Computed values

compound	space group	case	method	result	measured
SrNiO2 (strontium nickel oxide)	Cmcm, orthorhombic	-	r²SCAN+U	density 5.35 g/cm³; energy above competing phases 111 meV/atom	-
corundum-type Mg4Ta2O9	P-3c1	-	DFT-HSE06	calculated least direct gap 5.98 eV; calculated band gap with spin-orbit coupling 5.92 eV	-
SrTiN2	P4/nmm	-	DFT-HSE06	calculated band gap 2.0 eV	band gap 1.63 eV (polycrystal, optical absorption edge)
CaCuF4 (calcium copper fluoride)	I4/mcm, tetragonal	-	Boltzmann equation in the hybrid HSE06	share of the lattice thermal conductivity that is tunnelling between modes at 300 K by the Boltzmann equation in HSE06 11.53 %; mean width of the phonons, as a share of their frequency, in HSE06 at 300 K 3.3 %	-
SrGeSe2	P21/c	temperature: 300	Boltzmann equation in r²SCAN+rVV10	mean lattice thermal conductivity at 300 K by the Boltzmann equation in r2SCAN 2.16 W/(m K); lattice thermal conductivity in its worst direction at 300 K by the Boltzmann equation in r2SCAN 1.27 W/(m K); ratio of the best direction's lattice thermal conductivity to the worst's at 300 K by the Boltzmann equation in r2SCAN 2.44; mean width of the phonons, as a share of their frequency, at 300 K by the Boltzmann equation in r2SCAN 1.55 %; share of the lattice thermal conductivity that is tunnelling between modes at 300 K by the Boltzmann equation in r2SCAN 6.19 %	-
intermetallic Li8CaZn4	I4/mmm, tetragonal	-	phonons alone in PBEsol, at 300 K	mean free path of electrons at 300 K 7.8 nm	-
LiGdSn2	Cmcm	-	Meep, on r²SCAN	wire-grid extinction ratio at 365 nm 32.5 dB; wire-grid transmittance at 365 nm 66 %	-
SrSnP (strontium tin phosphide)	P4/nmm, tetragonal	-	DFT-r2SCAN	bulk modulus 45 GPa	-
Pd2InTe	P-6m2	(20-21) surface	DFT-r2SCAN	surface energy 0.8 J/m²	-
NbNiP (niobium nickel phosphide)	Pnma, orthorhombic	-	r²SCAN+rVV10	magnetic moment 0.0 μB per atom	-
Li2O4Te	P21/c, monoclinic	-	DFT-HSE06	calculated least direct gap 4.40 eV	-
Y2CuS (yttrium copper sulfide)	Cmcm, orthorhombic	-	DFT-r2SCAN	volume 22 Å³ per atom	-
wakefieldite (O4VY)	-	-	DFT-r2SCAN	energy given off in reacting with ice 0.00 eV per molecule; mass that the first step takes up from ice 0.00 %	-
ZnAuGaSe3 (zinc gold gallium selenide)	Cm, monoclinic	(010) face	r²SCAN+rVV10	ionization energy 5.6 eV	-
Th2Zn17-type Al2Fe15Sm2	R-3m, rhombohedral	-	DFT-r2SCAN	volume 14 Å³ per atom	-
intermetallic Ho3Pt4	R-3, rhombohedral	-	DFT-r2SCAN	bulk modulus 128 GPa	-
intermetallic TaMo5	C2/m, monoclinic	-	r²SCAN+rVV10	shear modulus 123 GPa; Young's modulus 319 GPa	-
MgZnS2 (magnesium zinc sulfide)	P-4m2, tetragonal	-	DFT-r2SCAN	density 3.03 g/cm³; energy above competing phases 31 meV/atom; cohesive energy 3.57 eV/atom	-
S2Sc3Se (10-10)	P63/mmc, hexagonal	-	DFT-r2SCAN	work function 3.1 eV	-
Mn2V3O8 (manganese vanadium oxide)	C2/m, monoclinic	-	r²SCAN+rVV10	magnetic moment 0.0 μB per atom	-
HfNdO6Sb	P312, trigonal	temperature: 300, grain: 20, mass of: Nd, mass: 45.0	Boltzmann equation in r²SCAN, with Nd's mass set to 45	mean lattice thermal conductivity in grains of 20 nm at 300 K by the Boltzmann equation in r2SCAN, with one element's mass changed 3.12 W/(m K)	-
TaFeAs	Pnma	(011) surface	DFT-r2SCAN	surface energy 1.5 J/m²	-
C2Hf3N2Nb	R-3m, rhombohedral	-	anisotropic Eliashberg theory in r²SCAN	superconducting temperature by anisotropic Eliashberg theory in r2SCAN 8.7 K	-
Mg2CdZn2Te5 (magnesium cadmium zinc telluride)	C2, monoclinic	-	DFT-r2SCAN	magnetic moment 0.0 μB per atom	-